Calculations on rhombohedral NiCo2RuSi8 (R3m) (-3% strain applied along the [11-20] axis) with DFT-r2SCAN yield a V/N of 13 A^3/atom.
With PET-OMat-S (machine-learned potential), we obtain for orthorhombic ZnZr3N (Cmcm) a V/N of 17 A^3/atom.
Calculations on monoclinic VNb2TaO10 (Pm) with DFT-HSE06 yield a calculated E_gap of 2.8 eV.
Calculations on PbCsBrCl2 perovskite (P4/mmm) (biaxial ε∥ = -1%, (100) plane) with GLLB-SC yield an average electron effective mass of 0.25 mₑ.
Calculations on monoclinic Pd3YN2I2 (Cc) with DFT-PBEsol yield a density of states within about 0.4 eV of the Fermi energy of 0.381 states/eV per atom.
With LAK, we obtain for tetragonal ordered Cs0.5K0.5Br0.5I0.5 (P4mm) an average electron effective mass of 0.37 mₑ.
Calculations on tetragonal W3TaSi8 (I4/mmm) with MACE-MPA-0 (machine-learned potential) yield a V/N of 14 A^3/atom.
With DFT-PBE, we obtain for orthorhombic ordered W0.5Mo0.5 (Cmmm) a lattice parameter along the a axis of 3.173 angstrom, a cell parameter along the b axis of 4.490 angstrom, a c of 4.482 angstrom, a density of 14.55 g/cm3, an average nearest-neighbour interatomic distance of 2.746 angstrom and a distance from molybdenum to the closest atom in its first coordination shell of 2.746 angstrom.
Calculations on monoclinic Sc2MgGeO6 (P21/c) with MACE-MPA-0 (machine-learned potential) yield a bulk modulus B0 of 160 GPa.
With DFT-HSE06, we obtain for TiVO4 (I41md) a net magnetic moment μ of 0.2 Bohr magnetons per atom.
With SevenNet-0 (machine-learned potential), we obtain for PtCu3 (Pm-3m) a V/N of 13 A^3/atom.
With WC, we obtain for orthorhombic Co3Ir3W2 (Amm2) a calculated E_gap of 0.0 eV.
With r2SCAN+rVV10, we obtain for orthorhombic TiVSi2 (Cmmm) (remark: doubtful: it includes the strain energy of another functional's geometry) a formation energy of -0.4 eV atom⁻¹.
With PBEsol+D3, we obtain for trigonal ordered GaTe0.5Se0.25S0.25 (P3m1) a calculated minimum direct band gap of 0.244 eV.
With DFT-PBE, we obtain for rhombohedral Sn4Ir3Ru (R3) (remark: doubtful: it includes the strain energy of another functional's geometry) a formation energy of 0.0 eV atom⁻¹.
Calculations on tetragonal ordered Ba0.5Sr0.5GeO3 (P4/mmm) with DFT-PBEsol yield a density of 6.713 g/cm3, an average nearest-neighbour interatomic distance of 2.078 angstrom, a lattice parameter along the a axis of 3.865 angstrom, a c of 7.720 angstrom and a mean bond length between the Ge site and its 6 nearest neighbours of 1.932 angstrom.
With DFT-PBEsol, we obtain for orthorhombic Al4NiCo2Ir (Pmm2) a V/N of 12 A^3/atom.
Calculations on trigonal selenium (external pressure of 1 GPa) with PBE+D3(BJ) yield a V/N of 24 A^3/atom. Experimentally, Se (P3221) at ambient pressure has a volume of 27.10 Å³/atom (diffraction).
Calculations on A15 vanadium-gallium (magnetic ordering: ferromagnetic) with DFT-PBE yield a density of states within about 0.2 eV of the Fermi energy of 1.800 states/eV per atom, an electron spin polarization in an energy window around EF of -5.34 % and a maximum site-projected spin moment of 0.204 μ_B.
Calculations on dhcp aluminum (P63/mmc) (external pressure of 1.5 GPa) with DFT-PBEsol (remark: without LO-TO splitting) yield an ω_max(Γ) of 329 1/cm.
With DFT (LDA), we obtain for trigonal SnGa2Co6Mn3 (P-3m1) (same cell size and shape as Mn3Co6Ga2Ge) a density of states within about 0.4 eV of the Fermi energy of 0.596 states/eV per atom and a maximum site-projected spin moment of 2.633 μ_B.
Calculations on tetragonal Co2CuAuAs2 (P-4m2) with DFT-PBE yield a density of 10.02 g/cm3, an average nearest-neighbour interatomic distance of 2.411 angstrom, a lattice parameter along the a axis of 3.471 angstrom, a c of 7.269 angstrom and a mean bond length between the Co site and its 9 nearest neighbours of 2.612 angstrom.
With r2SCAN+rVV10, we obtain for cubic perovskite barium zirconate a V/N of 15 A^3/atom. As measured, it has a volume of 14.73 Å³/atom (diffraction).
Calculations on monoclinic ordered IrGe0.125Si0.875 (Cm) with DFT-PBEsol yield a V/N of 14 A^3/atom.
With DFT-PBEsol, we obtain for rhombohedral MoTi (R-3m) (remark: doubtful: it includes the strain energy of another functional's geometry) a formation energy of 0.2 eV atom⁻¹.
Calculations on B2 PdMn (Pm-3m) (+2% strain applied along the [001] axis) with DFT-r2SCAN yield a V/N of 15 A^3/atom. When unstrained PdMn (Pm-3m) is measured, the volume is 15.63 Å³/atom (diffraction).
With DFT-r2SCAN, we obtain for Fe13Co3 (P4/mmm) (+3% biaxial strain in the (001) plane) a V/N of 12 A^3/atom.
With DFT (LDA), we obtain for orthorhombic ordered Sn0.5Ge0.5O (Cmc21) a V/N of 15 A^3/atom.
With DFT-r2SCAN, we obtain for hexagonal Fe2Se3O9 (P63/m) (+3% strain along [0001], no Poisson relaxation) (remark: not the ground state) a net magnetic moment μ of 0.7 Bohr magnetons per atom.
Calculations on hexagonal indium monotelluride (P63/mmc) with PBEsol+D3 (remark: doubtful: the gap is so narrow that the bands may be inverted) yield an average electron effective mass of 0.24 mₑ. In experiments on InTe (tetragonal, I4/mcm), the electron mass is 0.09 m_e.
With DFT-PBE, we obtain for orthorhombic GaAgAsCl (I212121) (remark: doubtful) a static dielectric constant κ of 16.
Calculations on Ag2CuAl (P-6m2) (at 4 GPa) with DFT (LDA) yield a density of states within about 0.2 eV of the Fermi energy of 0.195 states/eV per atom.